Within DFT-r2SCAN, orthorhombic TeO2 in No. 26 is found to have an electronic contribution to the dielectric constant of 4.79. As measured, TeO2 (alpha, tetragonal paratellurite, P41212) has an electronic permittivity of 5.38 (single crystal, along c, 300 K, FT-IR reflectance).
cubic LiAgRa2F6 in No. 225 was studied in DFT-r2SCAN, where its electronic contribution to the dielectric constant equals 2.70.
CsPdPtSe3 in C2/m was studied in DFT-r2SCAN, where its electronic contribution to the dielectric constant equals 8.66.
monoclinic AgC4N3 in No. 11 was studied in DFT-r2SCAN, where its electronic contribution to the dielectric constant equals 3.36.
Ba3Ga3NbSi2O14 in P321 was studied in DFT-r2SCAN, where its electronic contribution to the dielectric constant equals 3.38, its wavenumber of the lowest optical phonon at the Γ point equals 82 cm^-1, its top of the phonon spectrum at Γ with the LO–TO correction applied equals 1028 cm^-1 and its average polar-mode frequency ⟨ω⟩ equals 148 cm^-1.
orthorhombic ThO(CO3) in No. 25 was studied in DFT-r2SCAN, where its electronic contribution to the dielectric constant equals 3.01.
Within DFT-r2SCAN, Li2SrMgSb2 in P-3m1 is found to have an electronic contribution to the dielectric constant of 10.11, a wavenumber of the lowest optical phonon at the Γ point of 81 cm^-1, a top of the phonon spectrum at Γ with the LO–TO correction applied of 388 cm^-1 and an average polar-mode frequency ⟨ω⟩ of 132 cm^-1.
Within DFT-r2SCAN, rhombohedral BaGeF6 in No. 166 is found to have an electronic contribution to the dielectric constant of 2.27.